Computed values

CSiO4 (P2_1) by GGA-PBEsol → density 2.921 g/cm³, mean distance to the nearest neighbour 1.454 Å, lattice constant a 4.471 Å, lattice constant b 4.269 Å, lattice constant c 6.199 Å, β of the conventional cell 90.20 °
Zr3Mn8Si (zirconium manganese silicide) (P3m1), moments aligned ferromagnetically by GGA-PBEsol → net moment 0.04 μB per atom
vacancy-ordered double perovskite Cs2TiCl6, P = 6 GPa by GGA-PBE (remark: without LO-TO splitting) → top optical phonon 339 cm⁻¹
Ag2PbGeSe4 (I-4) by RPBE → energy of formation -0.25 eV per atom
Al4P2AsSb (Pmm2) by LDA → energy of formation -0.42 eV per atom
bcc Fe by BLYP → density of states within about 0.2 eV of the Fermi level 1.017 states/eV per atom, mean Fermi velocity 3.896 10⁵ m/s, spin polarisation near the Fermi level 41.57 %, shear modulus (Hill average) 62.71 GPa, Young's modulus (Hill average) 166.5 GPa, elastic constant C11 233.1 GPa [lab value: shear modulus 81.6 GPa (bcc), Young's modulus 200 GPa (α), C11 237 GPa (α, single crystal)]
ordered Cd0.5Zn0.5Se (P3m1) by AM05 → calculated band gap 0.71 eV [lab value: Cd0.5Zn0.5Se (alloy, F-43m): band gap 2.1 eV (experimental value quoted from Adachi's 2009 compilation)]
Pt2Mo-type VNi2 (Immm), -1.5% biaxial strain in the (100) plane by r²SCAN → mean Fermi velocity 3.420 10⁵ m/s, energy relative to the unstrained cell 6.467 meV/atom, mean in-plane stress, positive in tension -5.841 GPa
InSbSTe2, ultrathin sheet by GGA-PBE → calculated smallest direct gap 0.907 eV
B6AlSb7 (Cm) by GGA-PBE (remark: doubtful: the gap is so narrow that the bands may be inverted) → hole mass (harmonic mean over directions) 0.217 m_e
CdHg4Te5 (Imm2) by Stillinger-Weber (force field) → volume 33.8 Å³ per atom
ScAlO3 (I4/mcm) by MACE-MPA-0 (machine-learned potential) (remark: without LO-TO splitting) → top optical phonon 888 cm⁻¹
HfNbCN (R3m), [0001] axis strained uniaxially by -1% by GGA-PBE → mean transverse strain 0.267 %
intermetallic CoNi2Cu (C2/m), +1% equibiaxial strain in (001) by GGA-PBEsol → density of states within about 0.2 eV of the Fermi level 1.083 states/eV per atom, mean Fermi velocity 2.566 10⁵ m/s, spin polarisation near the Fermi level -67.86 %, largest spin moment on one atom 1.663 μB, energy relative to the unstrained cell 2.117 meV/atom, mean in-plane stress, positive in tension 3.153 GPa
δ-WN (P-6m2), +2% biaxial strain in the (0001) plane by GGA-PBE → lattice constant a 2.925 Å, lattice constant c 2.870 Å, density 15.46 g/cm³, mean distance to the nearest neighbour 2.216 Å, shortest distance from W to its first shell of neighbours 2.216 Å, longest distance from W to its first shell of neighbours 2.216 Å [lab value: unstrained WN (hP2, P-6m2): a = 2.9 Å; unstrained WN (hexagonal, P-6m2): density 15940 kg/m³]
ordered In0.5Ga1.5O3 (Cm), [001] axis strained uniaxially by +1.6% by GGA-PBE → energy relative to the unstrained cell 1.732 meV/atom, uniaxial stress, positive in tension 3.057 GPa